DFT results

| Compound | Symmetry | Functional | Calculated VBM–CBM gap [eV] | experiment |
|---|---|---|---|---|
| Ca2YN2 | P-3m1 | DFT (r2SCAN) | 0.00 | - |
| CaSnN2 | R-3m | DD-r2SCANH with spin-orbit coupling | 3.11 | band gap = 2.3 eV (UV-vis diffuse reflectance) |
| RbPaSe3 | Pnma | hybrid DFT (HSE06) | 1.73 | - |
| B1 LaSe | - | DFT-PBE | 0.00 | band gap = 0 eV (NaCl type, a metal, no gap) |
| Ba3SrSn2O8 | Amm2 | hybrid DFT (HSE06) | 4.41 | - |
| Ba3GeWO8 | R3m | hybrid DFT (HSE06) | 4.97 | - |
| LaAg2BS4 | I-42m | hybrid DFT (HSE06) | 1.02 | - |
| K2Cd(N3)4 | C222 | DD-r2SCANH with spin-orbit coupling | 6.75 | - |
| Cs4I3Cl | P4/mmm | hybrid DFT (HSE06) | 4.83 | - |
| AuNbI6 | Cc | hybrid DFT (HSE06) | 1.14 | - |
| BaBiO2Cl | Cmcm | hybrid DFT (HSE06) | 4.34 | band gap = 3.71 eV (powder, UV-vis diffuse reflectance) |
| Ba2SbI | R-3m | optB86b-vdW | 0.96 | - |